Calculated properties

[PBEsol] CaPdSi [P4/nmm, tetragonal] (remark: without LO-TO splitting): highest Γ-point phonon frequency = 289 cm⁻¹
[HISS] Heusler Co2FeGe, +1.6% uniaxial strain along [111] (remark: without LO-TO splitting): highest Γ-point phonon frequency = 260 cm⁻¹
[HSE06] AlAs4Ga4P [R3m, rhombohedral] (remark: without LO-TO splitting): highest Γ-point phonon frequency = 440 cm⁻¹
[r²SCAN] Ba2LuO6P [Fm-3m, cubic], -0.8% biaxial strain in the (001) plane (remark: without LO-TO splitting): highest Γ-point phonon frequency = 767 cm⁻¹
[PET-OMat-S (machine-learned potential)] Fe2MnPt3 [P4/mmm, tetragonal] (remark: not the ground state; without LO-TO splitting): highest Γ-point phonon frequency = 201 cm⁻¹
[r²SCAN+rVV10] r-boron nitride (remark: without LO-TO splitting): highest Γ-point phonon frequency = 1364 cm⁻¹ [experiment: highest zone-centre phonon = 1366 cm⁻¹ (rhombohedral, ABC stacking, powder, Raman spectroscopy)]
[PBEsol] BLi2S4Sc [I-4, tetragonal] (remark: without LO-TO splitting): highest Γ-point phonon frequency = 599 cm⁻¹
[PBEsol] AgAlHfPd [F-43m, cubic] (remark: without LO-TO splitting): highest Γ-point phonon frequency = 229 cm⁻¹
[HISS] BiTl4 [P-3m1, trigonal] (remark: without LO-TO splitting): highest Γ-point phonon frequency = 78 cm⁻¹
[PBEsol] ordered PbGe0.2Sn0.8 [I-4m2, tetragonal], at 4 GPa (remark: without LO-TO splitting): highest Γ-point phonon frequency = 195 cm⁻¹
[PBEsol] MgCd4S2Se3 [Imm2], +3% biaxial strain in the (001) plane (remark: without LO-TO splitting): highest Γ-point phonon frequency = 322 cm⁻¹
[r²SCAN] As2In7P2Sb3 [I-4m2, tetragonal] (remark: without LO-TO splitting): highest Γ-point phonon frequency = 293 cm⁻¹